## CoPtNi₆ (space group Fm3̄m, no. 225)
DFT-LDA results
net magnetic moment μ: 0.73 μB per atom

## SrMnCO₂ (space group Pmmm, no. 47)
HSEsol results
net magnetic moment μ: 0.00 μB per atom

## Ca₂TiVO₆ (space group P4/mmm, no. 123), at 6 GPa
hybrid DFT (HSE06) results
remark: doubtful
net magnetic moment μ: 0.10 μB per atom

## CdCl2-type NiCl₂ (space group R3̄m, no. 166), +2% biaxial strain in the (0001) plane
rev-vdW-DF2 results
net magnetic moment μ: 0.67 μB per atom

## RuIr₂Co₂ (space group I4/mmm, no. 139)
DFT (PBE) results
net magnetic moment μ: 0.68 μB per atom

## FeVO3F (space group Cmc21)
DFT (r2SCAN) results
net magnetic moment μ: 0.00 μB per atom

## antiperovskite Co₃SnC (space group Pm3̄m, no. 221)
DFT (PBEsol) results
net magnetic moment μ: 0.32 μB per atom

## V₂Se₅ (space group Pmmn, no. 59)
DFT (PBE) results
net magnetic moment μ: 0.12 μB per atom

## PdNi3 (space group C2/m)
DFT (PBE) results
net magnetic moment μ: 0.58 μB per atom
experiment: Ni0.75Pd0.25 (alloy, Fm-3m): saturation moment per atom = 0.59 μB

## Lu6V6Cu16Al (space group I4/mmm)
DFT (PBE) results
net magnetic moment μ: 0.00 μB per atom

## CdCo₂Zn₇O₁₀ (space group P3m1, no. 156)
PBE+U results
net magnetic moment μ: 0.30 μB per atom

## Mn₃GaN (space group Pm3̄m, no. 221)
DFT (PBEsol) results
net magnetic moment μ: 0.56 μB per atom